{"compound": "TaNb3Ru12", "space_group": "Im-3m", "method": "r2SCAN", "density [g/cm³]": 11.97, "mean distance to the nearest neighbour [Å]": 2.734, "lattice constant a [Å]": 7.743, "mean distance from Nb to its 12 nearest neighbours [Å]": 2.739, "mean distance from Ta to its 12 nearest neighbours [Å]": 2.733}
{"compound": "HgZn5S4Se2", "space_group": "P1", "system": "neutral vacant S site (site 4 of 4), 24 atoms per supercell, pure elements as reference", "method": "LDA", "remark": "doubtful: it includes the strain energy of another functional's geometry", "formation energy [eV]": 2.6}
{"compound": "Ba3LaTa2O9", "space_group": "P-3m1", "method": "HSE06", "density of states within about 0.4 eV of the Fermi level [states/eV per atom]": 0.193}
{"compound": "KLiZnO2", "space_group": "C2/m", "system": "Zn-site Fe, site fraction 1/6", "method": "MGGAC", "net spin moment of the cell [μB]": 3.997, "largest spin moment on one atom [μB]": 3.530}
{"compound": "BaPdCuGa", "space_group": "R3m", "method": "PBEsol", "formation energy [eV/atom]": -0.4}
{"compound": "CuTa2O6 (copper(II) tantalate)", "space_group": "Immm", "system": "Cu-site Al (site 2 of 2), site fraction 1/4", "method": "r2SCAN", "lattice constant a [Å]": 7.440, "lattice constant b [Å]": 7.562, "lattice constant c [Å]": 7.551, "mean distance from the doped site to its 4 nearest neighbours [Å]": 1.907, "change in volume per atom [%]": -0.135}
{"compound": "CoCu2Al8(001) slab", "space_group": "C2/m", "system": "14.9 Å slab", "method": "r2SCAN", "mean distance to the nearest neighbour [Å]": 2.433, "distance between the film's outermost nuclei [Å]": 14.02, "shortest distance between two atoms [Å]": 2.297}
{"compound": "Ba2NiCu", "space_group": "R3m", "method": "SOGGA", "remark": "doubtful: it includes the strain energy of another functional's geometry", "formation energy [eV/atom]": 0.0}
{"compound": "Hf4AuGeN2", "space_group": "P-6m2", "method": "r2SCAN+SOC", "remark": "doubtful: it includes the strain energy of another functional's geometry", "formation energy [eV/atom]": -1.2}
{"compound": "ordered Zr0.5Ti1.5CoGe", "space_group": "Pm", "method": "PBEsol", "volume [Å³/atom]": 15}
{"compound": "Ca3UO6", "space_group": "R-3", "system": "neutral H interstitial, 40-atom cell, from the pure elements", "method": "r2SCAN", "remark": "doubtful: it includes the strain energy of another functional's geometry", "formation energy [eV]": 0.3}
{"compound": "BaAu4Bi", "space_group": "F-43m", "system": "Au-site Pt, site fraction 1/16", "method": "r2SCAN", "lattice constant a [Å]": 8.210, "mean distance from the doped site to its 6 nearest neighbours [Å]": 2.800, "change in volume per atom [%]": -0.109}
{"compound": "SrFeCoSi2", "system": "thin film exposing the (100) face, ca. 12 Å thick, outermost strontium exchanged for europium", "method": "PBEsol", "mean distance to the nearest neighbour [Å]": 2.388, "height between the outermost atoms [Å]": 10.11, "distance from a replaced site to the nearest atom of the rest of the film [Å]": 3.086}
{"compound": "ordered Zn0.5Cd0.25Hg0.25As2", "space_group": "C222", "method": "r2SCAN+D3(BJ)", "calculated band gap [eV]": 0.3}
{"compound": "TiAgCu4", "space_group": "F-43m", "system": "neutral Ag antisite on the Cu site, 24 atoms per supercell, pure elements as reference", "method": "HSE06", "remark": "doubtful: it includes the strain energy of another functional's geometry", "formation energy [eV]": 0.9}
{"compound": "MgCdS2", "space_group": "P-4m2", "method": "PBEsol+D3(BJ)", "elastic Debye temperature [K]": 251.0}
{"compound": "BaCaSi(100) slab", "space_group": "Pnma", "system": "8.4 Å slab", "method": "HISS+SOC", "calculated band gap [eV]": 0.0}
{"compound": "Co3Al3Si", "space_group": "R-3m", "system": "Si-site As, site fraction 1/4", "method": "PBEsol", "density of states within about 0.4 eV of the Fermi level [states/eV per atom]": 0.588, "spin polarisation near the Fermi level [%]": -1.95, "largest spin moment on one atom [μB]": 0.266}
{"compound": "Sn5Se5S(100) slab", "space_group": "C2/m", "system": "12.2 Å slab", "method": "r2SCAN-L", "remark": "doubtful: it includes the strain energy of another functional's geometry", "surface energy [J/m2]": 0.4}
{"compound": "RuFe2Al3", "space_group": "P4/mmm", "system": "neutral Fe antisite on the Ru site, 24-atom supercell", "method": "AM05", "density of states within about 0.4 eV of the Fermi level [states/eV per atom]": 0.921, "spin polarisation near the Fermi level [%]": -52.13, "net spin moment of the cell [μB]": 12.6, "largest spin moment on one atom [μB]": 1.644}
{"compound": "In7GaSe5S3", "space_group": "P3m1", "method": "rVV10", "bulk modulus [GPa]": 29}
{"compound": "monoclinic scandium oxyfluoride", "space_group": "P21/c", "experiment": "a = 5.167, b = 5.147, c = 5.248 Å (experimental cell quoted from Mater. Res. Bull. 14, on the paper's own axes)", "method": "r2SCAN", "lattice constant a [Å]": 5.184, "lattice constant b [Å]": 5.159, "lattice constant c [Å]": 5.252, "density [g/cm³]": 3.838, "mean distance to the nearest neighbour [Å]": 2.094, "β of the conventional cell [°]": 99.81}
{"compound": "L12 HfIr3", "method": "OFR2", "calculated band gap [eV]": 0.0}
{"compound": "BaVS3", "space_group": "C2221", "system": "(110) surface, 22.9 Å film", "method": "HSE06", "remark": "doubtful: it includes the strain energy of another functional's geometry", "surface energy [J/m2]": 0.0}